Calculated properties

When α-LiH<sub>2</sub>N (#82) (-1.5% biaxial strain in the (110) plane) is calculated with r2SCAN, the unit-cell edge length c is 10.12 Å, the mass density is 1.245 g cm⁻³, the mean NN distance is 1.280 Å, the minimum first-shell distance around H is 1.018 Å, the longest H bond length in the first coordination shell is 1.020 Å and the strain perpendicular to the (110) plane is 0.927 %. In experiments on unstrained LiH2N (I-4), a = 5.037, c = 10.28 Å (diffraction). In experiments on unstrained LiH2N (I-4), the density is 1.178 g/cm³ (290.65 K).